Relaxed structures from a DFT study of interstitial Ru in Dy2O3 (Ia-3)

They can include metastable forms and reference structures, such as a clean host or a free molecule. Learned potentials proposed many of the starting structures, and made any amorphous part.

A periodic cell (Dy32O48Ru, charge +2), relaxed in r2SCAN:
81
Lattice="0 0 -10.5989 0 10.5989 0 10.5989 0 0" pbc="T T T"
O 3.809 1.381 -9.57
O 6.782 3.92 -9.595
O 1.521 6.66 -9.546
O 9.015 9.178 -9.402
O 4.23 9.095 -9.262
O 9.548 1.506 -9.238
O 1.057 3.797 -9.226
O 6.512 6.884 -9.19
O 6.655 1.071 -9.108
O 3.94 4.279 -9.124
O 1.383 9.584 -9.134
O 9.192 6.499 -9.016
Dy 5.275 2.656 -8.308
Dy 0.161 7.952 -8.266
Dy 2.995 0.021 -7.972
Dy 7.651 5.142 -7.965
Ru 7.958 7.943 -7.956
Dy 8.269 0.147 -7.947
Dy 2.324 5.266 -7.941
Dy 0.043 2.63 -7.607
Dy 5.154 7.934 -7.647
O 6.723 9.39 -6.895
O 1.379 1.008 -6.788
O 9.264 4.217 -6.804
O 3.936 6.302 -6.776
O 4.264 1.489 -6.686
O 6.37 3.784 -6.676
O 1.087 6.79 -6.652
O 9.403 9.002 -6.721
O 6.898 6.709 -6.509
O 3.797 9.225 -6.365
O 9.136 1.37 -6.315
O 1.508 3.906 -6.342
Dy 2.659 2.289 -5.307
Dy 7.975 2.982 -5.278
Dy 0.021 5.282 -5.293
Dy 5.308 5.265 -5.299
Dy 2.672 7.593 -5.272
Dy 0.014 10.595 -5.28
Dy 5.282 10.597 -5.304
Dy 7.949 8.252 -5.152
O 6.789 1.364 -4.293
O 3.835 3.923 -4.284
O 1.503 9.213 -4.26
O 9.112 6.639 -4.228
O 1.033 1.467 -3.937
O 9.574 3.793 -3.918
O 4.295 6.774 -3.937
O 6.318 9.121 -3.932
O 3.939 1.017 -3.832
O 6.689 4.247 -3.81
O 1.398 6.329 -3.806
O 9.241 9.534 -3.795
Dy 5.308 2.643 -3.01
Dy 0.035 7.926 -2.991
Dy 7.608 0.026 -2.669
Dy 3.014 5.294 -2.657
Dy 2.306 10.592 -2.655
Dy 8.31 5.261 -2.644
Dy 0.011 2.644 -2.303
Dy 5.283 7.958 -2.321
O 9.228 1.04 -1.503
O 1.379 4.271 -1.481
O 6.677 6.352 -1.517
O 3.921 9.556 -1.506
O 6.345 1.494 -1.395
O 4.286 3.82 -1.377
O 9.598 6.763 -1.379
O 1.022 9.113 -1.376
O 3.815 6.673 -1.052
O 6.805 9.247 -1.084
O 1.483 1.363 -1.03
O 9.128 3.923 -1.02
Dy 7.968 7.633 -0.16
Dy 0.01 0.021 -0.011
Dy 5.298 0.006 -0.019
Dy 7.942 2.308 -0.034
Dy 2.661 2.997 -0.007
Dy 0.038 5.288 -0.009
Dy 5.303 5.291 -0.034
Dy 2.644 8.292 -0.041

A periodic cell (Dy32O48Ru, charge +4, atomic moments summing to 1.9 μB), relaxed in r2SCAN with forces of up to 0.16 eV/Å left:
81
Lattice="0 0 -10.5989 0 10.5989 0 10.5989 0 0" pbc="T T T"
O 3.809 1.382 -9.565
O 6.76 3.935 -9.612
O 1.489 6.677 -9.528
O 4.205 9.078 -9.264
O 8.916 9.169 -9.324
O 9.538 1.515 -9.24
O 1.051 3.797 -9.22
O 6.648 1.1 -9.097
O 3.927 4.295 -9.123
O 6.561 6.988 -9.15
O 1.38 9.627 -9.148
O 9.149 6.595 -8.756
Dy 5.245 2.66 -8.301
Dy 0.268 8.004 -8.233
Dy 2.994 0.039 -7.968
Dy 7.625 5.037 -7.952
Dy 8.273 0.26 -7.945
Dy 2.305 5.258 -7.929
Ru 7.949 7.948 -7.949
Dy 5.031 7.892 -7.664
Dy 0.054 2.637 -7.596
O 6.748 9.301 -7.141
O 1.372 1.002 -6.774
O 9.249 4.197 -6.8
O 4.247 1.501 -6.676
O 6.359 3.782 -6.657
O 3.919 6.27 -6.749
O 9.336 8.908 -6.747
O 6.982 6.727 -6.574
O 1.094 6.818 -6.632
O 3.81 9.219 -6.368
O 9.137 1.362 -6.285
O 1.489 3.915 -6.332
Dy 5.221 0.035 -5.263
Dy 2.642 2.309 -5.298
Dy 5.272 5.233 -5.261
Dy 0.009 5.286 -5.282
Dy 0.033 0.026 -5.235
Dy 7.969 2.981 -5.247
Dy 2.664 7.597 -5.238
Dy 7.953 8.225 -5.08
O 6.766 1.362 -4.297
O 3.825 3.923 -4.269
O 9.093 6.64 -4.193
O 1.501 9.219 -4.243
O 6.3 9.119 -3.971
O 1.027 1.475 -3.929
O 9.563 3.809 -3.907
O 4.291 6.764 -3.928
O 3.925 1.024 -3.827
O 6.679 4.244 -3.785
O 1.38 6.335 -3.795
O 9.233 9.526 -3.801
Dy 5.297 2.643 -2.989
Dy 0.036 7.934 -2.97
Dy 7.604 0.042 -2.679
Dy 2.994 5.295 -2.656
Dy 2.305 0.002 -2.642
Dy 8.293 5.255 -2.619
Dy 0.002 2.654 -2.309
Dy 5.263 7.962 -2.328
O 9.218 1.052 -1.513
O 1.373 4.273 -1.471
O 6.664 6.37 -1.497
O 3.918 9.561 -1.503
O 6.334 1.488 -1.391
O 4.271 3.823 -1.369
O 1.007 9.132 -1.37
O 9.597 6.776 -1.327
O 3.797 6.677 -1.055
O 6.804 9.256 -1.106
O 1.474 1.374 -1.028
O 9.131 3.935 -1.001
Dy 7.944 7.67 -0.218
Dy 7.928 2.316 -0.051
Dy 5.266 5.272 -0.063
Dy 2.634 8.3 -0.06
Dy 5.289 0.01 -0.015
Dy 0.027 0.064 -0.036
Dy 2.657 2.989 0
Dy 0.077 5.262 -0.035

A periodic cell (Dy32O48Ru), relaxed in r2SCAN with forces of up to 0.13 eV/Å left:
81
Lattice="0 0 -10.5989 0 10.5989 0 10.5989 0 0" pbc="T T T"
Dy 2.673 3.028 -10.589
Dy 5.347 5.33 -10.571
Dy 10.567 5.305 -10.577
Dy 5.31 10.583 -10.59
O 9.298 9.353 -9.861
O 3.809 1.383 -9.559
O 1.502 6.673 -9.579
O 6.818 3.944 -9.522
O 9.578 1.552 -9.266
O 1.037 3.801 -9.215
O 4.262 9.082 -9.209
O 6.675 1.065 -9.118
O 3.944 4.288 -9.084
O 6.454 6.845 -9.123
O 1.444 9.615 -9.145
O 9.175 6.486 -9.047
Dy 0.095 8.002 -8.356
Dy 5.302 2.655 -8.302
Dy 8.325 0.032 -8.095
Dy 3.02 0.006 -7.948
Dy 2.28 5.291 -7.948
Ru 7.947 7.947 -7.947
Dy 7.572 5.265 -7.803
Dy 10.595 2.641 -7.594
Dy 5.203 7.895 -7.543
O 1.354 1.009 -6.813
O 9.222 4.231 -6.779
O 3.856 6.281 -6.752
O 9.442 9.05 -6.773
O 6.722 9.41 -6.848
O 4.261 1.497 -6.681
O 1.036 6.814 -6.688
O 6.319 3.745 -6.631
O 9.078 1.352 -6.375
O 1.489 3.915 -6.339
O 3.796 9.223 -6.317
O 6.603 6.54 -6.038
Dy 2.625 2.27 -5.309
Dy 7.94 2.958 -5.271
Dy 10.587 5.313 -5.307
Dy 2.628 7.587 -5.277
Dy 5.331 10.591 -5.321
Dy 10.551 10.566 -5.326
Dy 5.179 5.188 -5.24
Dy 7.896 8.177 -5.224
O 1.461 9.212 -4.295
O 6.791 1.351 -4.247
O 9.122 6.643 -4.211
O 3.687 3.846 -4.131
O 1 1.456 -3.978
O 3.943 0.992 -3.859
O 9.548 3.807 -3.937
O 4.206 6.765 -3.887
O 6.315 9.118 -3.923
O 6.635 4.184 -3.75
O 1.363 6.332 -3.799
O 9.218 9.526 -3.809
Dy 5.269 2.611 -2.953
Dy 0.009 7.945 -2.977
Dy 7.629 0.012 -2.652
Dy 2.323 10.581 -2.706
Dy 2.975 5.315 -2.593
Dy 8.27 5.285 -2.646
Dy 0.029 2.686 -2.345
Dy 5.29 7.952 -2.32
O 9.263 1.113 -1.548
O 6.679 6.37 -1.49
O 3.935 9.564 -1.499
O 6.349 1.49 -1.361
O 1.355 4.306 -1.439
O 9.582 6.778 -1.375
O 1.093 9.131 -1.411
O 4.298 3.842 -1.32
O 1.612 1.451 -1.167
O 6.775 9.253 -1.087
O 9.106 3.946 -1.05
O 3.837 6.684 -1.004
Dy 0.119 0.109 -0.057
Dy 8.002 7.719 -0.073
Dy 7.957 2.339 -0.027
Dy 2.671 8.309 -0.022

A periodic cell (Dy32O48Ru, atomic moments summing to 2 μB), relaxed in r2SCAN:
81
Lattice="0 0 -10.5989 0 10.5989 0 10.5989 0 0" pbc="T T T"
Dy 5.309 10.589 -10.589
O 3.806 1.371 -9.557
O 6.783 3.901 -9.572
O 1.519 6.662 -9.561
O 9.156 9.231 -9.575
O 9.559 1.519 -9.235
O 1.05 3.797 -9.23
O 9.232 6.322 -9.155
O 6.331 6.744 -9.228
O 4.239 9.107 -9.23
O 6.667 1.062 -9.109
O 3.926 4.251 -9.105
O 1.398 9.573 -9.115
Dy 5.286 2.644 -8.295
Dy 0.081 7.938 -8.292
Dy 8.29 0.08 -7.958
Dy 2.988 0.015 -7.949
Dy 7.608 5.217 -7.939
Dy 2.31 5.282 -7.949
Ru 7.949 7.948 -7.948
Dy 0.012 2.654 -7.602
Dy 5.218 7.958 -7.605
O 1.373 1.046 -6.793
O 9.23 4.235 -6.788
O 3.901 6.323 -6.782
O 4.249 1.5 -6.666
O 6.338 3.777 -6.662
O 1.06 6.788 -6.667
O 9.566 9.152 -6.669
O 6.665 9.574 -6.742
O 9.115 1.396 -6.324
O 1.493 3.926 -6.34
O 6.742 6.664 -6.322
O 3.779 9.234 -6.336
Dy -0.001 0.011 -5.292
Dy 5.29 0 -5.285
Dy 2.647 2.308 -5.292
Dy 7.949 2.986 -5.281
Dy 5.286 5.289 -5.298
Dy 10.588 5.307 -5.308
Dy 2.643 7.6 -5.287
Dy 7.956 8.289 -5.217
O 1.499 9.228 -4.252
O 6.79 1.372 -4.25
O 3.796 3.921 -4.248
O 9.109 6.667 -4.235
O 1.046 1.498 -3.924
O 9.557 3.805 -3.925
O 4.25 6.791 -3.926
O 6.325 9.115 -3.901
O 3.922 1.048 -3.796
O 6.667 4.249 -3.797
O 1.373 6.339 -3.805
O 9.235 9.559 -3.78
Dy 5.293 2.648 -2.988
Dy 0.016 7.948 -2.987
Dy 8.294 5.286 -2.654
Dy 2.308 0.004 -2.649
Dy 7.603 0.011 -2.644
Dy 2.99 5.293 -2.649
Dy 0.006 2.649 -2.31
Dy 5.283 7.948 -2.311
O 9.231 1.048 -1.5
O 1.377 4.249 -1.502
O 6.662 6.337 -1.518
O 3.926 9.557 -1.493
O 6.34 1.493 -1.373
O 4.253 3.799 -1.375
O 9.573 6.781 -1.397
O 1.049 9.105 -1.372
O 6.788 9.229 -1.063
O 1.502 1.376 -1.05
O 9.107 3.925 -1.049
O 3.8 6.668 -1.047
Dy 7.941 7.606 -0.081
Dy 0.013 0.008 0
Dy 7.949 2.311 -0.017
Dy 2.652 2.989 -0.006
Dy 0.009 5.297 -0.013
Dy 5.299 5.286 -0.006
Dy 2.656 8.296 -0.012

A periodic cell (Dy32O48Ru, charge -2), relaxed in r2SCAN with forces of up to 0.22 eV/Å left:
81
Lattice="0 0 -10.5989 0 10.5989 0 10.5989 0 0" pbc="T T T"
Dy 2.603 2.926 -10.544
O 3.915 1.388 -9.623
O 6.766 3.934 -9.559
O 1.508 6.588 -9.593
O 8.985 9.197 -9.643
O 1.269 9.277 -9.395
O 9.444 1.607 -9.268
O 4.248 9.055 -9.251
O 1.028 3.834 -9.216
O 6.312 6.776 -9.232
O 6.672 1.027 -9.108
O 3.921 4.236 -9.089
O 9.183 6.295 -9.133
Dy 5.321 2.643 -8.302
Dy 10.573 7.916 -8.28
Dy 3.205 0 -7.951
Dy 8.394 0.001 -7.952
Dy 7.579 5.298 -7.952
Dy 2.306 5.3 -7.948
Ru 0.779 10.597 -7.948
Dy 10.575 2.681 -7.623
Dy 5.323 7.96 -7.596
O 9.184 4.303 -6.766
O 3.922 6.365 -6.812
O 6.677 9.573 -6.794
O 6.313 3.823 -6.666
O 1.026 6.766 -6.684
O 4.248 1.544 -6.648
O 9.45 8.999 -6.631
O 1.271 1.32 -6.502
O 8.985 1.401 -6.259
O 1.509 4.009 -6.308
O 6.77 6.665 -6.343
O 3.915 9.211 -6.277
Dy 2.602 7.673 -5.358
Dy 5.333 0.033 -5.295
Dy 10.568 0.008 -5.289
Dy 7.93 3.023 -5.287
Dy 5.261 5.322 -5.296
Dy 10.587 5.314 -5.3
Dy 7.906 8.28 -5.28
Dy 2.622 2.359 -5.231
O 9.067 6.657 -4.255
O 6.78 1.409 -4.212
O 3.808 3.962 -4.219
O 1.478 9.234 -4.24
O 4.21 6.819 -3.953
O 9.545 3.813 -3.914
O 6.3 9.129 -3.925
O 3.933 1.067 -3.79
O 1.052 1.51 -3.834
O 6.637 4.282 -3.788
O 1.359 6.355 -3.808
O 9.176 9.522 -3.775
Dy 5.28 2.661 -2.966
Dy 10.576 7.954 -3.007
Dy 2.963 5.297 -2.651
Dy 8.276 5.303 -2.651
Dy 7.589 10.597 -2.652
Dy 2.299 0.003 -2.649
Dy 10.577 2.644 -2.291
Dy 5.282 7.938 -2.336
O 9.174 1.077 -1.528
O 1.357 4.245 -1.493
O 6.635 6.317 -1.514
O 1.053 9.091 -1.466
O 3.931 9.53 -1.512
O 6.301 1.469 -1.377
O 9.546 6.786 -1.385
O 4.213 3.782 -1.347
O 1.478 1.366 -1.057
O 3.805 6.638 -1.083
O 6.779 9.19 -1.092
O 9.064 3.943 -1.05
Dy 2.622 8.241 -0.067
Dy 7.907 2.321 -0.019
Dy 5.261 5.281 -0.004
Dy 10.583 5.282 0
Dy 7.927 7.576 -0.016
Dy 5.333 10.563 -0.007
Dy 10.568 10.595 -0.007

A periodic cell (Dy32O48Ru, charge -1, atomic moments summing to 1 μB), relaxed in r2SCAN with forces of up to 0.27 eV/Å left:
81
Lattice="0 0 -10.5989 0 10.5989 0 10.5989 0 0" pbc="T T T"
Dy 2.619 2.953 -10.57
O 3.873 1.385 -9.606
O 6.767 3.933 -9.556
O 1.5 6.609 -9.58
O 9.051 9.215 -9.581
O 9.437 1.609 -9.267
O 1.306 9.321 -9.329
O 1.038 3.834 -9.231
O 6.323 6.79 -9.23
O 4.244 9.073 -9.243
O 6.649 1.03 -9.112
O 3.921 4.242 -9.095
O 9.19 6.294 -9.127
Dy 5.307 2.647 -8.302
Dy 10.568 7.868 -8.261
Ru 0.667 0.002 -7.95
Dy 3.166 -0.001 -7.951
Dy 7.575 5.3 -7.95
Dy 8.298 0 -7.95
Dy 2.311 5.3 -7.95
Dy 10.568 2.732 -7.639
Dy 5.308 7.951 -7.598
O 9.189 4.304 -6.772
O 3.921 6.356 -6.805
O 6.649 9.569 -6.789
O 4.241 1.525 -6.657
O 6.323 3.808 -6.669
O 1.038 6.765 -6.669
O 1.304 1.28 -6.571
O 9.438 8.991 -6.632
O 9.05 1.385 -6.319
O 1.5 3.992 -6.32
O 6.768 6.666 -6.343
O 3.874 9.213 -6.295
Dy 5.31 0.018 -5.284
Dy 7.939 3.002 -5.298
Dy 5.273 5.31 -5.3
Dy 10.588 5.311 -5.289
Dy 2.62 7.646 -5.33
Dy 7.905 8.27 -5.277
Dy 2.632 2.355 -5.244
Dy 10.573 10.571 -5.25
O 6.79 1.393 -4.238
O 3.806 3.956 -4.23
O 9.074 6.66 -4.243
O 1.484 9.224 -4.234
O 1.042 1.498 -3.869
O 9.542 3.806 -3.925
O 4.232 6.808 -3.942
O 6.305 9.124 -3.916
O 3.926 1.066 -3.791
O 6.65 4.27 -3.8
O 1.361 6.35 -3.8
O 9.189 9.525 -3.77
Dy 5.288 2.658 -2.98
Dy 10.582 7.944 -2.991
Dy 2.304 0 -2.651
Dy 7.586 0.001 -2.651
Dy 2.972 5.3 -2.649
Dy 8.273 5.299 -2.65
Dy 10.58 2.655 -2.31
Dy 5.286 7.942 -2.321
O 9.188 1.074 -1.531
O 1.36 4.248 -1.503
O 6.65 6.331 -1.501
O 3.925 9.535 -1.509
O 6.305 1.475 -1.386
O 4.232 3.791 -1.36
O 9.542 6.795 -1.375
O 1.042 9.102 -1.432
O 1.484 1.375 -1.068
O 9.075 3.94 -1.055
O 3.806 6.644 -1.069
O 6.79 9.207 -1.066
Dy 10.573 0.029 -0.052
Dy 2.633 8.245 -0.057
Dy 7.905 2.329 -0.024
Dy 5.273 5.289 -0.001
Dy 10.589 5.29 -0.013
Dy 7.938 7.598 -0.002
Dy 5.312 10.581 -0.017

A periodic cell (Dy32O48Ru, charge +1, atomic moments summing to 1 μB), relaxed in r2SCAN:
81
Lattice="0 0 -10.5989 0 10.5989 0 10.5989 0 0" pbc="T T T"
Dy 0.009 5.311 -10.594
O 3.809 1.371 -9.57
O 6.77 3.877 -9.603
O 1.505 6.67 -9.542
O 9.046 9.182 -9.418
O 6.298 6.71 -9.29
O 4.23 9.103 -9.259
O 9.566 1.505 -9.234
O 1.038 3.815 -9.226
O 6.672 1.048 -9.102
O 3.921 4.246 -9.128
O 9.168 6.465 -9.05
O 1.385 9.577 -9.126
Dy 5.279 2.638 -8.311
Dy 0.124 7.971 -8.237
Dy 2.994 0.013 -7.965
Dy 7.606 5.16 -7.987
Ru 7.958 7.944 -7.955
Dy 8.311 0.127 -7.924
Dy 2.324 5.275 -7.947
Dy 5.194 7.916 -7.674
Dy 0.039 2.649 -7.601
O 6.749 9.423 -6.861
O 1.397 1.04 -6.785
O 9.246 4.239 -6.811
O 3.934 6.309 -6.786
O 4.28 1.472 -6.686
O 6.351 3.782 -6.678
O 1.088 6.783 -6.653
O 9.619 9.175 -6.621
O 6.87 6.704 -6.493
O 3.813 9.217 -6.37
O 9.148 1.41 -6.307
O 1.51 3.917 -6.343
Dy 0.033 0.032 -5.26
Dy 2.679 2.3 -5.309
Dy 7.969 2.995 -5.287
Dy 0.014 5.291 -5.303
Dy 5.318 5.291 -5.308
Dy 2.669 7.603 -5.282
Dy 5.308 10.576 -5.316
Dy 8.017 8.288 -5.203
O 6.807 1.357 -4.293
O 3.847 3.928 -4.296
O 9.121 6.653 -4.235
O 1.527 9.229 -4.237
O 1.091 1.525 -3.902
O 9.57 3.799 -3.92
O 4.278 6.778 -3.944
O 6.352 9.098 -3.94
O 3.959 1.009 -3.836
O 6.689 4.252 -3.812
O 1.389 6.334 -3.81
O 9.258 9.549 -3.766
Dy 5.311 2.635 -3.02
Dy 0.038 7.937 -2.979
Dy 7.608 0.011 -2.664
Dy 2.996 5.279 -2.669
Dy 2.322 0.008 -2.643
Dy 8.309 5.277 -2.649
Dy 0.007 2.653 -2.293
Dy 5.28 7.948 -2.334
O 9.228 1.035 -1.501
O 1.358 4.279 -1.476
O 6.66 6.337 -1.546
O 3.93 9.551 -1.503
O 6.347 1.489 -1.393
O 4.228 3.762 -1.411
O 9.565 6.788 -1.373
O 1.04 9.107 -1.369
O 3.792 6.657 -1.076
O 6.796 9.233 -1.079
O 1.471 1.359 -1.016
O 9.11 3.931 -1.02
Dy 5.286 5.254 -0.053
Dy 7.899 7.599 -0.109
Dy 7.948 2.293 -0.026
Dy 2.639 2.987 -0.004
Dy 2.65 8.283 -0.031
Dy -0.001 10.594 -0.005
Dy 5.304 10.595 -0.01

A periodic cell (Dy32O48Ru, charge +3, atomic moments summing to 0.9 μB), relaxed in r2SCAN:
81
Lattice="0 0 -10.5989 0 10.5989 0 10.5989 0 0" pbc="T T T"
O 3.815 1.378 -9.571
O 6.773 3.926 -9.608
O 1.517 6.662 -9.544
O 8.943 9.166 -9.365
O 4.225 9.085 -9.257
O 9.546 1.502 -9.237
O 1.059 3.794 -9.226
O 6.549 6.958 -9.179
O 6.657 1.078 -9.099
O 3.941 4.286 -9.13
O 1.376 9.597 -9.142
O 9.18 6.535 -8.941
Dy 5.266 2.658 -8.307
Dy 0.206 7.963 -8.267
Dy 2.994 0.028 -7.973
Dy 7.648 5.097 -7.976
Ru 7.958 7.944 -7.956
Dy 8.269 0.19 -7.935
Dy 2.325 5.259 -7.94
Dy 0.052 2.629 -7.605
Dy 5.112 7.923 -7.645
O 6.736 9.353 -6.97
O 1.378 1.002 -6.782
O 9.26 4.21 -6.813
O 3.942 6.289 -6.77
O 4.259 1.492 -6.686
O 6.372 3.785 -6.675
O 1.092 6.8 -6.655
O 9.367 8.928 -6.733
O 6.973 6.721 -6.546
O 3.8 9.224 -6.368
O 9.144 1.361 -6.303
O 1.504 3.909 -6.342
Dy 0.03 0.011 -5.256
Dy 5.258 0.014 -5.29
Dy 2.654 2.296 -5.309
Dy 7.976 2.978 -5.272
Dy 5.293 5.243 -5.285
Dy 0.019 5.284 -5.296
Dy 2.673 7.592 -5.263
Dy 7.939 8.253 -5.109
O 6.783 1.363 -4.299
O 3.836 3.921 -4.281
O 1.506 9.213 -4.258
O 9.102 6.642 -4.221
O 1.035 1.466 -3.934
O 9.574 3.799 -3.921
O 4.301 6.768 -3.938
O 6.306 9.128 -3.939
O 3.937 1.02 -3.833
O 6.689 4.245 -3.808
O 1.394 6.328 -3.811
O 9.24 9.53 -3.798
Dy 5.312 2.639 -3.004
Dy 0.044 7.926 -2.989
Dy 7.608 0.037 -2.672
Dy 3.007 5.296 -2.661
Dy 2.311 10.589 -2.652
Dy 8.309 5.251 -2.641
Dy 0.006 2.648 -2.309
Dy 5.275 7.959 -2.323
O 9.228 1.043 -1.505
O 1.381 4.267 -1.481
O 6.677 6.356 -1.514
O 3.924 9.557 -1.502
O 6.343 1.489 -1.391
O 4.284 3.821 -1.379
O 9.611 6.758 -1.373
O 1.018 9.117 -1.375
O 3.812 6.673 -1.055
O 6.815 9.244 -1.092
O 1.482 1.366 -1.033
O 9.134 3.925 -1.014
Dy 7.978 7.633 -0.204
Dy 5.289 5.276 -0.057
Dy 0.026 0.045 -0.027
Dy 5.299 0.003 -0.017
Dy 7.941 2.31 -0.041
Dy 2.664 2.991 -0.005
Dy 0.061 5.272 -0.024
Dy 2.645 8.293 -0.05

A periodic cell (Dy32O48Ru, charge +6), relaxed in r2SCAN with forces of up to 0.16 eV/Å left:
81
Lattice="0 0 -10.5989 0 10.5989 0 10.5989 0 0" pbc="T T T"
O 3.811 1.38 -9.568
O 6.778 3.952 -9.626
O 1.514 6.646 -9.534
O 4.177 9.088 -9.272
O 8.721 9.125 -9.292
O 9.523 1.469 -9.235
O 1.068 3.775 -9.228
O 6.633 1.117 -9.086
O 3.942 4.293 -9.146
O 6.628 7.158 -9.142
O 1.331 9.607 -9.134
O 9.155 6.597 -8.845
Dy 5.234 2.677 -8.302
Dy 0.31 7.924 -8.243
Dy 2.975 0.055 -7.975
Dy 7.706 4.993 -7.982
Ru 7.964 7.941 -7.951
Dy 8.209 0.29 -7.931
Dy 2.345 5.233 -7.938
Dy 5.007 7.965 -7.674
Dy 0.081 2.607 -7.611
O 6.766 9.28 -7.065
O 1.376 0.994 -6.766
O 9.283 4.165 -6.827
O 3.991 6.282 -6.78
O 9.297 8.725 -6.764
O 4.25 1.512 -6.682
O 6.391 3.817 -6.679
O 1.143 6.799 -6.644
O 7.211 6.756 -6.615
O 3.806 9.241 -6.379
O 9.136 1.332 -6.286
O 1.504 3.907 -6.345
Dy 5.22 0.051 -5.257
Dy 2.647 2.309 -5.297
Dy 7.976 2.973 -5.252
Dy 0.031 5.273 -5.291
Dy 0.066 0.047 -5.215
Dy 5.259 5.197 -5.245
Dy 2.692 7.601 -5.239
Dy 7.931 8.242 -4.988
O 6.771 1.367 -4.305
O 3.829 3.917 -4.273
O 1.521 9.216 -4.251
O 9.092 6.633 -4.192
O 1.042 1.471 -3.927
O 9.571 3.802 -3.926
O 4.311 6.757 -3.936
O 6.276 9.132 -3.946
O 3.934 1.03 -3.825
O 6.686 4.237 -3.793
O 1.395 6.331 -3.821
O 9.242 9.524 -3.814
Dy 5.303 2.635 -2.987
Dy 0.068 7.925 -2.988
Dy 7.608 0.068 -2.677
Dy 2.99 5.288 -2.665
Dy 2.327 0 -2.648
Dy 8.309 5.221 -2.636
Dy 0.016 2.656 -2.325
Dy 5.249 7.959 -2.322
O 9.231 1.053 -1.521
O 1.384 4.259 -1.489
O 6.676 6.364 -1.496
O 3.922 9.555 -1.494
O 6.345 1.486 -1.387
O 4.274 3.817 -1.386
O 9.639 6.755 -1.364
O 1.008 9.13 -1.378
O 3.796 6.669 -1.061
O 6.824 9.257 -1.119
O 1.487 1.37 -1.041
O 9.144 3.922 -1.007
Dy 7.986 7.65 -0.323
Dy 0.058 0.088 -0.067
Dy 7.939 2.317 -0.062
Dy 0.099 5.235 -0.054
Dy 5.252 5.238 -0.099
Dy 2.626 8.286 -0.076
Dy 5.282 0.017 -0.025
Dy 2.668 2.98 -0.017

A periodic cell (Dy32O48Ru, charge +6, atomic moments summing to 1.9 μB), relaxed in r2SCAN with forces of up to 0.18 eV/Å left:
81
Lattice="0 0 -10.5989 0 10.5989 0 10.5989 0 0" pbc="T T T"
Dy 7.905 7.567 -10.579
O 3.302 1.347 -9.486
O 6.785 3.935 -9.54
O 1.497 6.69 -9.515
O 9.057 9.152 -9.488
Ru 1.292 1.29 -9.335
O 9.904 1.343 -9.286
O 1.161 3.242 -9.25
O 1.323 9.928 -9.282
O 3.917 4.238 -9.182
O 6.349 6.812 -9.213
O 4.235 9.127 -9.193
O 6.692 1.093 -9.103
O 9.261 6.286 -9.086
Dy 5.321 2.698 -8.232
Dy 10.547 7.864 -8.243
Dy 2.377 5.327 -7.909
Dy 7.569 5.329 -7.934
Dy 8.278 10.555 -7.901
Dy 3.176 10.416 -7.763
Dy 5.351 7.912 -7.575
Dy 10.381 2.843 -7.457
O 1.362 1.16 -7.366
O 3.925 6.311 -6.805
O 6.703 9.556 -6.793
O 4.235 1.428 -6.691
O 6.31 3.796 -6.675
O 9.13 4.382 -6.689
O 1.061 6.774 -6.668
O 9.583 9.117 -6.643
O 9.135 1.411 -6.362
O 1.417 3.902 -6.396
O 6.79 6.685 -6.326
O 3.905 9.138 -6.223
Dy 2.701 2.37 -5.287
Dy 5.321 5.321 -5.284
Dy 2.665 7.576 -5.279
Dy 7.946 8.271 -5.283
Dy 5.355 10.591 -5.261
Dy 7.907 3.026 -5.247
Dy 10.591 5.338 -5.246
Dy 10.519 10.58 -5.215
O 6.807 1.386 -4.26
O 3.789 3.93 -4.295
O 1.515 9.255 -4.305
O 9.117 6.687 -4.222
O 1.089 1.503 -3.916
O 9.556 3.812 -3.898
O 4.268 6.792 -3.916
O 6.378 9.108 -3.915
O 3.929 1.066 -3.822
O 6.684 4.275 -3.813
O 1.386 6.34 -3.788
O 9.258 9.596 -3.763
Dy 5.33 2.667 -3.036
Dy 0.02 7.913 -3.037
Dy 7.559 0.022 -2.693
Dy 3.03 5.355 -2.691
Dy 2.357 10.551 -2.737
Dy 8.262 5.319 -2.65
Dy 10.548 2.699 -2.331
Dy 5.322 7.955 -2.331
O 9.156 1.11 -1.547
O 4.4 3.922 -1.476
O 1.419 4.213 -1.455
O 6.689 6.386 -1.495
O 3.954 9.579 -1.487
O 1.098 9.075 -1.435
O 6.287 1.518 -1.347
O 9.601 6.843 -1.343
O 9.118 3.963 -1.024
O 3.808 6.706 -1.044
O 6.838 9.265 -1.001
O 1.341 1.307 -0.679
Dy 10.208 10.236 -0.36
Dy 2.894 3.159 -0.196
Dy 7.868 2.359 -0.057
Dy 10.578 5.387 -0.084
Dy 5.354 5.368 -0.009
Dy 2.702 8.279 -0.044
Dy 5.372 10.529 -0.019
